Simulation summary

At the MACE-MPA-0 (machine-learned potential) level, Fe4Pt [R-3m] shows a cell volume per atom of 12.9 Å3/atom.

At the PBE level, defect chalcopyrite CdGa2Te4 [I-4] shows a cell volume per atom of 33.7 Å3/atom. Measurements on it find a volume of 31.32 Å³/atom (diffraction).